Computed values

wurtzite InN
functional: PBE0
computed direct gap Eg,dir: 1.230 eV
measured: band gap = 0.7 eV (300 K, direct)

Pb2B2SiO7 [P-421m, No. 113], on the lattice of Ca2B2SiO7
functional: DFT-HSE06
computed direct gap Eg,dir: 4.649 eV

SrSnSe2 [Cm, No. 8]
functional: DFT-HSE06
computed direct gap Eg,dir: 0.823 eV

MgHg2Te3 [Cmc21, No. 36]
functional: r2SCANh
computed direct gap Eg,dir: 1.184 eV

SrO2 [Pnma, No. 62], +1.6% biaxial strain in the (001) plane, other dimensions held
functional: TPSSh
computed direct gap Eg,dir: 4.380 eV
median ħω of optical transitions: 11.15 eV

C18H12N2O2 [P-1, No. 2]
functional: DFT (LDA)
computed direct gap Eg,dir: 1.129 eV
measured: C18H12N2O2 (P-1): optical gap = 2.1 eV (film, UV-Vis absorption onset)

Ga3Se2S [P3m1, No. 156], +1.5% biaxial strain in the (0001) plane
functional: DFT (LDA)
computed direct gap Eg,dir: 0.491 eV

LuTaO4 [Cmc21, No. 36]
functional: PBE0
computed direct gap Eg,dir: 6.062 eV

CuBiSeTe [R-3m, No. 166]
functional: B3LYP
computed direct gap Eg,dir: 1.344 eV

Al2GaP2As [Imm2, No. 44]
functional: HSE06@PBE
computed direct gap Eg,dir: 2.349 eV

γ-Y2Si2O7 [P21/c]
functional: DD-r2SCANH
computed direct gap Eg,dir: 8.338 eV

BaSiOSe2 [P212121], on the lattice of SrSiOSe2
functional: vdW-DF-cx
computed direct gap Eg,dir: 3.120 eV